According to PET-OMat-S (machine-learned potential), monoclinic Hf$_{2}$ZrTi$_{6}$CN$_{2}$ (Cm) has a transverse speed of sound in a polycrystal of 3.155 km/s and an elastic Debye temperature of 421.8 K.
As measured, Cl2 (solid, Cmce) has a density of 2030 kg/m³, or 2.03 g/cm³ (solid at low temperature). According to HSE06+D3, Cl (R-3m) (remark: doubtful: two programs disagree under rVV10) has a density of 1.732 g/cm³.
According to HSE06, orthorhombic NiAu$_{2}$CuSn$_{2}$ (Immm) (+0.75% uniaxial strain along [001]) (remark: without LO-TO splitting) has a top optical phonon of 186 cm⁻¹.
Experimentally, unstrained BP (zinc blende, F-43m) has a band gap of 2.0 eV. At the r2SCANh level, cubic boron phosphide (+4.5% shear strain between [110] and [001]) shows a calculated band gap of 1.65 eV.
At the vdW-DF3-opt1 level, monoclinic In$_{2}$AlGaS$_{4}$ (C2) shows a calculated band gap of 0.43 eV.
According to r²SCAN, CaAg3Ga2 (Cmmm) (+2% biaxial strain in the (001) plane, other dimensions held) has a mean distance to the nearest neighbour of 2.816 Å, a shortest distance from Ag to its first shell of neighbours of 2.729 Å and a longest distance from Ag to its first shell of neighbours of 3.538 Å.
In experiments on MnPd2In (Fm-3m), the ordered moment is 4.3 μB (powder, for Mn, neutron diffraction). According to LDA, cubic MnPd$_{2}$In (Fm-3m) has a density of states within about 0.2 eV of the Fermi level of 0.489 states/eV per atom, a mean Fermi velocity of 6.498 10⁵ m/s, a spin polarisation near the Fermi level of -24.57 % and a largest spin moment on one atom of 3.793 μB.
At the r²SCAN level, tetragonal LaAg$_{2}$HgSi (I4mm) shows a lowest optical phonon at the zone centre (negative if imaginary) of 44.30 cm⁻¹.
According to r²SCAN, LaAuZn2Ga (I-4m2) has a lowest optical phonon at the zone centre (negative if imaginary) of 37.38 cm⁻¹.
At the WC level, tetragonal RuSn$_{2}$ (I4/mcm) (-1% biaxial strain in the (110) plane) shows a density of states within about 0.2 eV of the Fermi level of 0.670 states/eV per atom.
According to r²SCAN, trigonal Pb$_{2}$GeSn (P3m1) (-2.4% biaxial strain in the (0001) plane, other dimensions held) (remark: without LO-TO splitting) has a top optical phonon of 190 cm⁻¹.
According to PET-MAD-S 1.6 (machine-learned potential), HgAl2SnBr4 (C2/m) has a volume of 33.6 Å³ per atom.
At the r²SCAN level, orthorhombic Ca$_{2}$Mg$_{2}$AsS$_{2}$Cl (Imm2) shows a lattice constant a of 5.480 Å, a lattice constant b of 5.689 Å, a lattice constant c of 11.21 Å, a density of 2.882 g/cm³ and a mean distance to the nearest neighbour of 2.671 Å.
At the r²SCAN level, monoclinic Rb$_{2}$ZrClI$_{3}$Br$_{2}$ (Cm) (+3% uniaxial strain along [001], other dimensions held) shows an energy relative to the unstrained cell of 2.014 meV/atom and a uniaxial stress, positive in tension of 0.513 GPa.
At the GGA-PBEsol level, monoclinic HfMoSn$_{2}$S$_{8}$ (C2/m) shows a lowest optical phonon at the zone centre (negative if imaginary) of -67.77 cm⁻¹.
At the PET-OMAD-S (machine-learned potential) level, La2ZrScGe2 (Immm) shows a volume of 24.6 Å³ per atom.